Computed values

Calculations on BaMg₅Sb₄ in Pmmn with DFT-HSE06 yield a calculated smallest direct gap of 1.10 eV. Calculations on ErPt₂In in P6₃/mmc with DFT-r2SCAN yield an E_form of -1.1 eV/atom. Calculations on La2Mn2SiO7 in P-421m with DFT-r2SCAN yield a cell volume per atom of 14 A^3/atom. Calculations on BaCO₃ in P6₃/m with r2SCAN+rVV10 yield a calculated band gap of 4.2 eV. Calculations on Heusler ErPd₂In with DFT-r2SCAN yield a calculated density of 10.92 g/cm³, an energy relative to competing phases of -30 meV per atom and a density of states at the Fermi level of 0.45 per eV per atom. With r2SCAN+U, we obtain for MnSeO₃ in Pnma a max. AM spin splitting of 0.10 eV, an average altermagnetic (AM) splitting of opposite-spin bands of 0.011 eV and an E(lowest non-altermagnetic order) − E(lowest altermagnetic order) of 2.6 meV per magnetic atom. With DFT-r2SCAN, we obtain for K₃AgS₂ in Ibam a calculated density of 2.53 g/cm³ and an E_coh per atom of 2.91 eV/atom. With HSE06 with spin-orbit coupling, we obtain for defect chalcopyrite CdAl2Te4 in I-4 a ΔSO (HSE06+SOC) of 0.901 eV, a HSE06 spin splitting at the valence band maximum of 0.000 meV, an αR (VBM, HSE06) of 0.04 eV Å and a HSE06 VBM valley splitting of 0.000 meV. Calculations on Li₃MoCl₆ in R3m with r2SCAN+D4 yield a calculated density of 2.75 g/cm³ and an energy relative to competing phases of 49 meV per atom. With r2SCAN+D3, we obtain for Ba₂HfSe₄ in Cmce an E_form of -2.1 eV/atom. With r2SCAN+rVV10, we obtain for LiMnAs in Pnma a cell volume per atom of 17 A^3/atom. Experimentally, LiMnAs (P4/nmm) has a volume of 18.72 Å³/atom (diffraction). Calculations on BaCu₂Se₂ in I4/mcm with DFT-HSE06 yield a calculated band gap of 1.2 eV. In experiments on BaCu2Se2 (Pnma), the band gap is 1.8 eV (powder, 295 K, diffuse reflectance).